DFT results

Hf4IrRhCo2 (Amm2); GGA-PBEsol; mass density: 14.17 g/cc; mean NN distance: 2.673 Å; cell parameter a: 4.238 Å; unit cell dimension b: 3.243 Å; unit-cell edge length c: 19.21 Å; average distance from the Hf site to its first coordination shell: 2.855 Å
RuPd$_{3}$Co$_{2}$ (P3m1, #156); GGA-PBEsol; magnetic moment: 0.6 Bohr magnetons per atom
Cr$_{3}$Zn$_{3}$O$_{8}$ (R$\bar{3}$m, #166), spins parallel; GGA-PBEsol; mean atomic volume: 10 Å^3/atom
tetragonal Mo2B (I4/mcm), -0.5% biaxial strain in the (001) plane; PET-OMat-S (machine-learned potential); mean atomic volume: 12 Å^3/atom; vs lab value: unstrained Mo2B (I4/mcm): volume = 12.15 Å³/atom (diffraction)
C$_{3}$H$_{20}$N$_{4}$Se$_{10}$ (Fmm2, #42), on the lattice of C3H20N4S10; LDA (remark: doubtful); directionally averaged hole effective mass (harmonic mean): 2.891 m_e
NbMoW$_{2}$Ru$_{4}$Co$_{8}$ (I4mm, #107), at 2.5 GPa; PBEsol+DMFT; largest screened d-shell local moment in the paramagnetic phase: 0.209 μ_B; maximum short-time (τ = 0) d-shell moment: 1.764 μ_B; quasiparticle mass enhancement 1/Z: 1.375
Mg$_{2}$Pb$_{2}$SSe$_{3}$ (P3m1, #156); MS1; directionally averaged hole effective mass (harmonic mean): 1.107 m_e
IrCoPbO$_{6}$ (P$\bar{3}$1m, #162); HSE; largest on-site spin moment: 0.930 μ_B